{"formula": "scheelite lanthanum niobate", "case": "ε_[001] = +3%, uniaxial", "experimental value": "unstrained LaNbO4 (monoclinic, C2/c): density = 5.906 g/cm³ (powder, X-ray density, XRD unit cell)", "xc": "r2SCAN meta-GGA", "cell parameter a [Å]": 5.370, "cell parameter along the c axis [Å]": 11.97, "theoretical density [g/cm3]": 5.691, "average nearest-neighbor distance [Å]": 1.971, "d_min(O–first shell) [Å]": 1.866, "distance from O to its farthest first-shell neighbor [Å]": 1.866}
{"formula": "K2CaTe2", "sg": "Ibam, no. 72", "xc": "DFT (PBEsol)", "volume [Å³ per atom]": 42}
{"formula": "Ca4Cu3AuGa2", "sg": "Cm, no. 8", "case": "ε_biax = -1% in the (001) plane", "xc": "PET-MAD-S 1.6 (machine-learned potential)", "volume [Å³ per atom]": 21}
{"formula": "Nb5In", "sg": "P4/mmm", "case": "+2.4% biaxial strain in the (001) plane", "xc": "r2SCAN meta-GGA", "lowest ω_opt(Γ) (< 0 if imaginary) [1/cm]": 88.91}
{"formula": "HfTiAu2", "sg": "P4mm", "xc": "HSE06 hybrid DFT", "theoretical band gap [eV]": 0.0}
{"formula": "Cd2HgTe3", "sg": "P3m1", "xc": "r2SCAN meta-GGA", "theoretical Eg^dir [eV]": 0.403}
{"formula": "Ag2TlPO4", "sg": "I-42m", "xc": "mBJ", "effective mass of electrons [mₑ]": 0.60}
{"formula": "K2LiAlH6", "sg": "Fm-3m, no. 225", "xc": "M06-2X", "theoretical band gap [eV]": 5.9}
{"formula": "PbGaAlS4", "sg": "P4/nbm, no. 125", "xc": "PET-OMAD-S (machine-learned potential)", "elastic constant C44 [GPa]": 19.53, "ν (Hill average)": 0.274, "aggregate compressional wave velocity VP [km/s]": 3.918, "polycrystalline shear wave velocity [km/s]": 2.187, "Debye temperature from elastic wave velocities [K]": 256.3}
{"formula": "Cu2HgSnSTe3", "sg": "Cm, no. 8", "xc": "r2SCAN meta-GGA", "d_min(Te–first shell) [Å]": 2.580, "distance from Te to its farthest first-shell neighbor [Å]": 2.839}
{"formula": "CsRb2InBr3Cl", "sg": "Pm, no. 6", "case": "+1.6% equibiaxial strain in (001), other strain components zero", "xc": "sX-LDA", "theoretical band gap [eV]": 3.6}
{"formula": "BaZnAg3", "sg": "I4mm, no. 107", "xc": "HSE06 hybrid DFT", "electronic density of states near the Fermi level (within about 0.2 eV) [states/eV per atom]": 0.354, "isotropic shear modulus μ (Hill approximation) [GPa]": 9.74, "VRH Young's modulus [GPa]": 27.23, "elastic constant C11 [GPa]": 67.10, "elastic constant C12 [GPa]": 21.90, "elastic constant C13 [GPa]": 40.88}
{"formula": "TiZnRhGa", "sg": "I-4m2", "xc": "HSE06 hybrid DFT", "theoretical Eg^dir [eV]": 1.403}
{"formula": "In2Ga2STe2Se", "sg": "Pm", "xc": "HSE06+D3(BJ)", "reciprocal of the direction-averaged inverse hole effective mass [mₑ]": 0.269, "isotropic shear modulus μ (Hill approximation) [GPa]": 17.99, "VRH Young's modulus [GPa]": 45.15, "highest Γ-point phonon frequency of the simulation cell [1/cm]": 296.8, "mixing enthalpy with respect to Pm In2Ga2SSe3 and Pm In2Ga2STe3 [meV/atom]": -2.897, "ν (Hill average)": 0.255}
{"formula": "ScRhAu2", "sg": "P4/mmm, no. 123", "xc": "SCAN", "electronic density of states near the Fermi level (within about 0.2 eV) [states/eV per atom]": 0.150}
{"formula": "vanadium (V)", "sg": "Im-3m, no. 229", "case": "initially R-3m", "experimental value": "volume = 13.73 Å³/atom (diffraction)", "xc": "r2SCAN meta-GGA", "volume [Å³ per atom]": 13}
{"formula": "In3GaS3Se3", "sg": "R3", "case": "-2% biaxial strain in the (0001) plane", "xc": "DFT (PBEsol)", "lowest ω_opt(Γ) (< 0 if imaginary) [1/cm]": 46.36}
{"formula": "CdHgZn5Te7", "sg": "R3m, no. 160", "xc": "r²SCAN+D4", "volume [Å³ per atom]": 30}
{"formula": "MgBe4S2Se3", "sg": "Imm2", "xc": "DFT (PBEsol)", "ΔEf [eV/atom]": -0.9}
{"formula": "Sc2CuSn", "sg": "P4/mmm, no. 123", "xc": "DFT (PBEsol)", "Debye temperature from elastic wave velocities [K]": 287.4}
{"formula": "MgPb2SnSe4", "sg": "C2/m, no. 12", "case": "at 3 gigapascals", "xc": "LDA (VWN)", "remark": "doubtful: the gap is so narrow that the bands may be crossed or inverted", "theoretical band gap [eV]": 0.1}
{"formula": "BaCdSn2Se4", "sg": "C2/m, no. 12", "xc": "DFT (PBEsol)", "theoretical Eg^dir [eV]": 0.966}
{"formula": "Ag2LaYSe4", "sg": "P2/m, no. 10", "xc": "MACE-MPA-0 (machine-learned potential)", "ΔEf [eV/atom]": -1.2}
{"formula": "lithium fluorosulfonate (LiSO3F)", "sg": "C2/m, no. 12", "case": "ε_biax = +1.5% in the (001) plane", "xc": "CHGNet 0.3.0+D3(BJ) (machine-learned potential)", "remark": "without LO-TO splitting", "top zone-centre optical mode [1/cm]": 1253}
{"formula": "Fe6ZnGe", "sg": "P4/mmm, no. 123", "xc": "DFT-LDA", "ΔEf [eV/atom]": 0.0}
{"formula": "Ba3SrTa2O9", "sg": "P-3m1, no. 164", "case": "ε_biax = +1.2% in the (10-10) plane", "xc": "r2SCAN meta-GGA", "theoretical band gap [eV]": 4.0}
{"formula": "Fe4Al3", "sg": "I4/mmm, no. 139", "case": "ε_[001] = +3%, uniaxial", "xc": "PET-OMat-S (machine-learned potential)", "strain energy [meV/atom]": 2.551, "uniaxial tensile stress (negative in compression) [GPa]": 2.191}
{"formula": "alpha-cristobalite germania", "case": "ε_[100] = +0.75%, uniaxial", "experimental value": "unstrained GeO2 (phase not stated): static permittivity = 7.44 (in the basal plane, 298 K, infrared)", "xc": "DFT (PBEsol)", "total (electronic + ionic) dielectric constant": 6}
{"formula": "Ag2CuIn", "sg": "Pmm2", "xc": "r2SCAN meta-GGA", "remark": "doubtful: it relaxed to a cell whose proportions differ from the given one's by over 8%", "electronic density of states near the Fermi level (within about 0.2 eV) [states/eV per atom]": 0.266, "average electron speed at the Fermi level [10⁵ m/s]": 11.74, "direction-averaged ωp [eV]": 8.482, "direction-averaged resistivity scaling figure of merit (ρ0λ) [10⁻¹⁶ Ω m²]": 9.310}
{"formula": "HfGe5N8", "sg": "F-43m, no. 216", "xc": "RPA@r²SCAN", "mixing enthalpy with respect to Fd-3m Ge3N4 and Fd-3m Hf3N4 [meV/atom]": 112.1}
{"formula": "In2GaF5", "sg": "I4mm, no. 107", "case": "ε_[110] = +1%, uniaxial", "xc": "r²SCAN+rVV10", "average lateral strain [%]": -0.396}
{"formula": "Pb3GeS3Se", "sg": "Pmmm, no. 47", "xc": "DFT (PBEsol)", "isotropic shear modulus μ (Hill approximation) [GPa]": 34.03, "VRH Young's modulus [GPa]": 85.93, "ν (Hill average)": 0.263, "aggregate compressional wave velocity VP [km/s]": 3.811, "polycrystalline shear wave velocity [km/s]": 2.162, "Debye temperature from elastic wave velocities [K]": 245.5}